First-principles data

crystal  symmetry  case  theory  remark  result  measured
YNiAl2  Cmcm  -  r2SCAN+rVV10  -  calculated Eg 0.00 eV  -
zircon-type lutetium phosphate  I41/amd  -  hybrid DFT (HSE06)  -  calculated Eg (direct) 8.10 eV  band gap = 8.27 eV (approximate value)
Tl4ZrS4  P-1  -  r2SCAN+rVV10  -  formation energy -0.95 eV/atom  -
CaIn2Se4  R-3m  -  r2SCAN+rVV10  -  magnetic moment 0.00 μB per atom  -
CsNa2Cu3As2  R-3m  -  an independent-particle absorption spectrum (r2SCAN+rVV10, shifted to HSE06's gap)  -  Δn at 589 nm 1.147; index of refraction at 589 nm 4.06; calculated offset of the absorption edge above Eg 0.01 eV  -
RhPb2  I4/mcm  -  anisotropic Eliashberg theory in PBEsol  -  superconducting transition temperature from anisotropic Eliashberg theory 0.9 K  superconducting temperature = 2.66 K (C16)
HfGe  Cmcm  element: Ge  PBEsol, harmonic  -  PBEsol frequency of the lowest zone-center optical mode (imaginary given as negative) 82 cm⁻¹; PBEsol maximum zone-center phonon frequency without the nonanalytic term 243 cm⁻¹; lowest phonon frequency at cell-doubling q-points (PBEsol, negative if imaginary) 58 cm⁻¹; largest imaginary phonon frequency from PBEsol (shown as negative, 0 if none) 0 cm⁻¹; maximum phonon frequency (PBEsol) 253 cm⁻¹; PBEsol mean phonon frequency ⟨ω⟩ 157 cm⁻¹  -
β-lithium zirconium chloride  -  -  r2SCAN, of the electrons alone, at long wavelengths  -  birefringence δ 0.098; refractive index 1.774  -
Ti2MoP2H2  R-3m  -  a learned potential, which relaxed it where DFT didn't  -  volume from machine-learning force field relaxation without DFT refinement 11.40 Å³ per atom; MLFF formation energy at the MLFF-optimized geometry -0.710 eV/atom; MLIP hull distance at the MLIP-optimized geometry 45 meV per atom  -
α-lead tin fluoride  -  -  r2SCAN+rVV10  -  formation energy -2.53 eV/atom  -
SrLa4Ti4O15  P321  -  DFT (r2SCAN)  without LO-TO splitting  highest-frequency Γ mode without LO–TO splitting 794 cm⁻¹  -
Na2CuSn14As2  F-43m  element: Na  a learned potential, harmonic, on a structure that the potential relaxed and DFT didn't  -  lowest zone-center optical phonon frequency (MLIP, imaginary shown as negative) 33 cm⁻¹; maximum phonon frequency at Γ from a machine-learned interatomic potential (no NAC) 209 cm⁻¹; MLIP-predicted frequency of the softest cell-doubling mode (negative for an unstable mode) 23 cm⁻¹; wavenumber of the largest imaginary mode from a machine-learned force field (written as negative, 0 if absent) 0 cm⁻¹; highest phonon frequency from a machine-learned interatomic potential 209 cm⁻¹; ⟨ωph⟩ (ML potential) 117 cm⁻¹  -
Cs3BiF6  Fm-3m  -  r2SCAN+rVV10  -  atomic volume 25.1 Å³ per atom  -
LaInI4  Amm2  -  r2SCAN+rVV10  -  atomic volume 41.0 Å³ per atom  -
BaAu2  P6/mmm  -  DFT (r2SCAN)  -  atomic volume 28.4 Å³ per atom  volume = 27.44 Å³/atom (diffraction)
RbBrF  R-3m  -  r2SCAN+rVV10  -  magnetic moment 0.00 μB per atom  -